optB88-vdW predicts that cubic boron monoarsenide (-2.25% strain along [110], no Poisson relaxation) has an energy relative to the unstrained cell of 7.037 meV/atom and a uniaxial stress, positive in tension of -7.273 GPa. PBE0@PBE gives rhombohedral LaAlO3 (space group R-3c) a calculated smallest direct gap of 6.687 eV. In experiments on it, the band gap is 5.6 eV (single crystal, optical measurement). PET-MAD-S 1.6 (machine-learned potential) predicts that KSnAs (space group #186) has a volume of 31.4 Å³/atom. Experimentally, it has a volume of 31.13 Å³/atom (diffraction). PBEsol predicts that α-lithium metaaluminate (uniaxial strain ∥ [0001]: -3%) has a lowest optical phonon at the zone centre (negative if imaginary) of 285.9 cm⁻¹, a mean lattice thermal conductivity at 300 K of 26.83 W/(m K), a lattice thermal conductivity across the c axis at 300 K of 34.42 W/(m K), a lattice thermal conductivity along the c axis at 300 K of 11.65 W/(m K) and a mean lattice thermal conductivity at 300 K with a single isotope of each element of 28.18 W/(m K). When unstrained LiAlO2 (P41212) is measured, the thermal conductivity is 13.5 W/(m K) (300 K, experimental value quoted from Ortiz et al.).